Ni₅Pt₆Mo (Cmmm), Ga substituting for Pt (next to 2 Mo, 6 Ni and 4 Pt), 1 in 18 by r2SCAN (remark: doubtful) => net spin moment of the cell 10.58 μB
LiFeHf2O6 (R3) by HSE06 => density 7.524 g/cm³, mean distance to the nearest neighbour 2.021 Å, lattice constant a 5.314 Å, mean distance from Hf to its 3 nearest neighbours 2.025 Å
Al₂Zn₂Y (I4/mmm), neutral Ne interstitial defect, 25-atom cell, from the pure elements by HSE06 (remark: doubtful: it includes the strain energy of another functional's geometry) => formation energy 4.33 eV
Li, slab model of the (0001) surface, about 15 Å thick by HSE06 => calculated band gap 0.00 eV
Ti4Al (C2/c), Tl substituting for Al, 1 in 6 by PBEsol => substitution energy 0.85 eV
Sr2Sn2Bi (Cmmm), (110) surface, 8.7 Å film by r2SCAN => mean distance to the nearest neighbour 3.144 Å, distance between the film's outermost nuclei 6.943 Å, shortest distance between two atoms 2.800 Å
(100)-oriented Zn₃CuSr surface (Cmcm), 12.0 Å film by optPBE-vdW => calculated band gap 0.00 eV
TiHf₅C₂N₄ (P3̄m1), neutral Hf-site vacancy (site 2 of 3), 36-atom cell by SG4 => density of states within about 0.4 eV of the Fermi level 0.197 states/eV per atom
Ni₂LaBaAs₂ (P3̄m1), Sb substituting for As, 1 in 8 by r2SCAN => density of states within about 0.4 eV of the Fermi level 0.609 states/eV per atom
Ta4CoSi (I422) by MACE-MPA-0 (machine-learned potential) => lowest optical phonon at the zone centre (negative if imaginary) 80.85 cm⁻¹
CuAuV₄C₂ (P6̄m2) by PBEsol (remark: without LO-TO splitting) => highest zone-center phonon 736 cm-1
Mg2AgO6I (R3), Cd substituting for Ag, 1 in 4 by r2SCAN => lattice constant a 5.310 Å, lattice constant c 14.51 Å, mean distance from the doped site to its 3 nearest neighbours 2.215 Å, change in volume per atom 0.188 %
Cu₁₂PtNi₃ (Im3̄m) by LDA (remark: doubtful: it includes the strain energy of another functional's geometry) => formation energy 0.01 eV/atom
PbRaTeO₆ (P312) by PET-MAD-S 1.6 (machine-learned potential) => lowest optical phonon at the zone centre (negative if imaginary) 78.09 cm⁻¹
Pt₅Fe (P6̄2m) by MEAM (force field) => volume 14.5 Å³/atom
W₂V₅Ti (I4/mmm), Ta substituting for Ti, 1 in 4 by HSE06 => substitution energy -0.28 eV
Zn₃CdBe₄Te₈ (P3m1), neutral Te-site vacancy (site 6 of 8), 48-atom cell, from the pure elements by SCAN+rVV10 (remark: doubtful: it includes the strain energy of another functional's geometry) => formation energy 1.37 eV
Ge3Si (I-42d), (110) surface, 15.9 Å film, hydrogen-capped by PBEsol => surface energy relative to the bulk and H2 molecules 0.322 J/m²
Ag2InGaTe4 (I-42m) by PET-OMat-S (machine-learned potential) => volume 33.4 Å³/atom
NiPd₃Si₂Ge₂ (Pm) by PET-OMat-S (machine-learned potential) => volume 15.1 Å³/atom
(110)-oriented Cu₄AgCo surface (P4mm), 5.5 Å film by PBEsol => density of states within about 0.2 eV of the Fermi level 0.670 states/eV per atom, largest spin moment on one atom 1.755 μB
Ga₄BAs₃Sb₂ (R3m) by HSE06 => electron effective mass 0.07 m_e
AgAu₆ (P4/mmm), Zn substituting for Ag, 1 in 4 by r²SCAN+rVV10 (remark: doubtful) => substitution energy -0.31 eV
CuPd₃Ba₃ (C2/m) by PBEsol => formation energy -0.39 eV/atom
RbIO3 (Pmn21), (100) surface, 12.6 Å film by HSE06 => calculated band gap 4.66 eV [experiment: bulk RbIO3 (R3m): band gap = 4.0 eV (powder)]
Mg2ScZn (P4mm) by PBEsol (remark: without LO-TO splitting) => highest zone-center phonon 239 cm-1
In₂AgSbTe₂ (I4̄m2) by BEEF-vdW => calculated band gap 0.00 eV
(010)-oriented CuNi₆Fe₅ surface (Cmmm), 5.3 Å film by PBEsol+DMFT => largest lasting moment of a d shell in the paramagnet 2.744 μB, largest instantaneous moment of a d shell 2.869 μB
(100)-oriented Nb₃TiC₂N₂ surface (I4/mmm), 10.9 Å film by LDA => work function 3.88 eV
Cu₃SbSe₄ (P4̄3m), Sn substituting for Sb, 1 in 4 by HSE06 => density of states within about 0.4 eV of the Fermi level 0.260 states/eV per atom
ordered ZrIn₀.₅Al₀.₅ (I4̄m2), Ti substituting for Zr (site 1 of 2), 1 in 18 by r2SCAN => lattice constant a 4.155 Å, lattice constant c 9.688 Å, mean distance from the doped site to its 12 nearest neighbours 3.074 Å, change in volume per atom -0.878 %
(100)-oriented AgSbS₂ surface (P4mm), 8.2 Å film by rMS-RPBEl => ionization potential 4.89 eV